r2SCAN gives Al2SeO6 in P321 a V/N of 9 Å^3/atom.
r2SCAN+U predicts that Cu<sub>3</sub>Ga<sub>2</sub>VO<sub>6</sub> in C2/m has a V/N of 11 Å^3/atom.
HSE06 predicts that TiSnO<sub>3</sub> in R3m has a V/N of 13 Å^3/atom.
r2SCAN+rVV10 predicts that Ge<sub>3</sub>TeSe<sub>2</sub> in C2/m has a V/N of 26 Å^3/atom.
r2SCAN gives Ca2Hg11Pb5 in P3m1 a V/N of 27 Å^3/atom.
r2SCAN+rVV10 gives In<sub>2</sub>GaN<sub>3</sub> in Cmc2<sub>1</sub> a V/N of 14 Å^3/atom.
r2SCAN+rVV10 predicts that ScAsSe2S in P63/m has a V/N of 26 Å^3/atom.
r2SCAN predicts that InSn<sub>3</sub> in P-4m2 has a V/N of 35 Å^3/atom.
r2SCAN predicts that Ca<sub>3</sub>AlO in Pm-3m has a V/N of 22 Å^3/atom.
r2SCAN+rVV10 gives tungsten diselenide in P6<sub>3</sub>mc a V/N of 21 Å^3/atom. In experiments on WSe2 (P63/mmc), the volume is 20.26 Å³/atom (diffraction).
r2SCAN+U predicts that FeOF in P-6m2 has a V/N of 12 Å^3/atom.
r2SCAN predicts that Be<sub>5</sub>O<sub>5</sub>H in Cm has a V/N of 7 Å^3/atom.
HSE06 predicts that LiNbO3 in P63 has a V/N of 10 Å^3/atom. As measured, LiNbO3 (R3c) has a volume of 10.62 Å³/atom (293 K, diffraction).
r2SCAN+U predicts that LiMoO<sub>2</sub> in I4<sub>1</sub>/amd has a V/N of 10 Å^3/atom.
r2SCAN gives Ir<sub>3</sub>B in R-3c a V/N of 13 Å^3/atom.
r2SCAN+rVV10 gives SbTe<sub>3</sub> in Im-3m a V/N of 31 Å^3/atom.
r2SCAN predicts that Y<sub>6</sub>BeI<sub>12</sub> in P-1 has a V/N of 40 Å^3/atom.
r2SCAN+rVV10 gives ScZrSb<sub>2</sub> in Pmma a V/N of 25 Å^3/atom.
PBEsol predicts that D019 Ti<sub>3</sub>In in P6<sub>3</sub>/mmc has a V/N of 17 Å^3/atom.
r2SCAN+U predicts that CuHg<sub>3</sub>O<sub>4</sub> in P-4 has a V/N of 15 Å^3/atom.
r2SCAN+rVV10 gives MgGa<sub>2</sub>GeSb<sub>4</sub> in I-4 a V/N of 30 Å^3/atom.
r2SCAN predicts that Sc3AlN2 in P63/mmc has a V/N of 15 Å^3/atom.
r2SCAN predicts that Li4Pd in I4/m has a V/N of 17 Å^3/atom.
r2SCAN+rVV10 gives LiBaSb in P6<sub>3</sub>/mmc a V/N of 32 Å^3/atom. Measurements on it find a volume of 31.22 Å³/atom (293 K, diffraction).
r2SCAN gives Rb<sub>2</sub>BaCu in P-3m1 a V/N of 60 Å^3/atom.
HSE06+D3 predicts that K<sub>2</sub>TeSe in P31m has a V/N of 35 Å^3/atom.
r2SCAN+D4 predicts that niobium disulfide in R-3m has a V/N of 20 Å^3/atom.
r2SCAN predicts that LiZnAlS<sub>3</sub> in Cc has a V/N of 20 Å^3/atom.
r2SCAN gives W<sub>3</sub>NiB<sub>3</sub> in Cmcm a V/N of 10 Å^3/atom.
r2SCAN gives Ba<sub>2</sub>YBiO<sub>6</sub> in R-3 a V/N of 16 Å^3/atom. Measurements on Ba2YBiO6 (Fm-3m) find a volume of 15.73 Å³/atom (diffraction).
r2SCAN+rVV10 gives KTaSe<sub>3</sub> in P6<sub>3</sub>/mmc a V/N of 27 Å^3/atom.
PBEsol predicts that ScGeSe in P4/nmm has a V/N of 19 Å^3/atom.